DFT results

Ni2P [P-62m]; MS2; net spin moment 0.00 μB/atom
monoclinic BaSnS₂ [P2₁/c]; HSE06+D3; a-axis length 6.023 Å; b 11.921 Å; lattice parameter c 6.162 Å; ∠(a, c) 97.75 degrees; vs measured: a = 6.092, b = 12.162, c = 6.246 Å (monoclinic, P21/c setting, powder XRD, on the paper's own axes)
AlB2-type ZrB₂; LDA; heat of formation -1.08 eV/atom; vs measured: formation enthalpy -308.78 kJ/mol
spinel CdCr₂S₄ [Fd3̄m]; r2SCAN+rVV10; spin magnetic moment μS on the chromium atom 2.79 μ_B; vs measured: ordered moment 3 μB (normal cubic spinel, single crystal, for Cr, 2 K, SQUID magnetometry)
monoclinic V₆O₁₃ [C2/m]; revPBE, Reuss's bound, as under hydrostatic pressure; incompressibility 110 GPa
Ga4SnS7 [Pc]; r2SCAN, corrected for spin-orbit coupling; heat of formation -0.78 eV/atom
zincblende BSb; optB86b-vdW; average volume per atom 18.2 Å³ per atom
beta-SrCN₂; HSEsol; calculated energy gap 4.31 eV
zinc-blende InSb [F-43m], on the r2SCAN+rVV10 structure; HSE; calculated minimum direct band gap 0.37 eV; vs measured: band gap 0.18 eV (cubic, 300 K)
monoclinic Mn₂Al₃Si₃O₁₁(OH)₃ [P2₁/m]; PBE+U; incompressibility 125 GPa
szomolnokite (FeSO₄·H₂O) [C2/c]; HSEsol; a-axis length 6.826 Å; b 7.731 Å; lattice parameter c 7.573 Å; ∠(a, c) 115.74 degrees; vs measured: a = 7.086, b = 7.554, c = 7.78 Å (monoclinic kieserite type (alpha), single crystal, 293 K, C2/c setting, single-crystal XRD, on the paper's own axes)
Sr2InNbO6 [P21/c]; GGA-PBEsol (remark: of the electrons alone, at long wavelengths); index of refraction 2.18; refractive index anisotropy (Δn) 0.0110
monoclinic TlGaSe₂ [C2/c]; MS2; a-axis length 10.820 Å; b 10.809 Å; lattice parameter c 15.624 Å; ∠(a, c) 100.09 degrees; vs measured: a = 10.772, b = 10.771, c = 15.636 Å (monoclinic layered, literature crystal structure, on the paper's own axes)
rocksalt UO; BLYP; net spin moment 1.05 μB/atom
chalcopyrite ZnSnAs₂, geometry: r2SCAN-rVV10; r2SCAN0; calculated minimum direct band gap 1.55 eV; vs measured: band gap 0.67 eV
GdB6 [Pm-3m]; r²SCAN; heat of formation -0.49 eV/atom
cubic ordered Ba₀.₅Sr₀.₅TiO₃ [Fm3̄m]; r2SCAN+D3; average volume per atom 12.2 Å³ per atom
calcite CaCO3 [R-3c]; PBE0; elastic constant C33 87.9 GPa; elastic constant C44 34.9 GPa; elastic constant C66 47.0 GPa; vs measured: C33 84 GPa (calcite), C44 35 GPa (calcite, single crystal), C66 43.3 GPa (calcite, single crystal)
zincblende InAs [F4̄3m]; GGA-PBEsol; average volume per atom 28.2 Å³ per atom; vs measured: volume 27.79 Å³/atom (diffraction)
triclinic WOF₄ [P1̄]; optB88-vdW; calculated minimum direct band gap 4.31 eV
spinel ZnGa2O4 [Fd-3m]; RPBE (remark: the highest polar mode's); transverse optical phonon frequency at the Γ point 498 cm^-1
rocksalt CaO [Fm3̄m]; GGA-PBE; transverse optical phonon frequency at the Γ point 255 cm^-1; vs measured: zone-centre TO phonon 295 cm⁻¹
triclinic KAg₂SbS₃ [P1̄], using the r²SCAN-relaxed structure; mBJ; calculated energy gap 2.24 eV
cubic GaV₄S₈; r2SCAN+rVV10; incompressibility 86 GPa; vs measured: bulk modulus 116.3 GPa (single crystal, 295 K, single-crystal synchrotron X-ray diffraction in a diamond anvil cell)
tetragonal ErPO₄ [I4₁/amd]; revPBE+D3; heat of formation -3.01 eV/atom; vs measured: formation enthalpy -1985 kJ/mol (powder, 298 K, oxide-melt drop solution calorimetry)
orthorhombic YNiC₂ [Amm2]; LDA; average volume per atom 11.5 Å³ per atom
CdI2-type VCl₂ [P3̄m1]; MACE-MPA-0 (a learned potential that was trained on PBE), at its own relaxed structure and not DFT's; average volume per atom 24.6 Å³ per atom
CoS2 [Pa-3]; vdW-DF-cx; elastic constant C33 258 GPa; elastic constant C44 80.0 GPa; elastic constant C66 80.0 GPa
chalcopyrite ZnGeAs₂; r2SCAN+rVV10; energy of cohesion 3.18 eV/atom
C40 TaSi₂; HSE; average volume per atom 14.4 Å³ per atom; vs measured: volume 14.47 Å³/atom (diffraction)
cubic Laves phase LaRh₂; vdW-DF3-opt2; net spin moment 0.00 μB/atom
pyrite-type RuO₂; vdW-DF3-opt2; a-axis length 4.847 Å; vs measured: a = 4.859 Å (time-of-flight neutron powder diffraction)